Benchmark for TlSbO3 (R-3)

Lattice constant c: measured: 21.514 Å (powder, X-ray diffraction) | calculated: DFT (PBE) 24 Å; DFT (r2SCAN) 22.29 Å; DFT (PBEsol) 21.45 Å
Lattice constant a: measured: 5.315 Å (powder, X-ray diffraction) | calculated: DFT (r2SCAN) 5.331 Å; DFT (PBE) 5.406 Å; DFT (PBEsol) 5.356 Å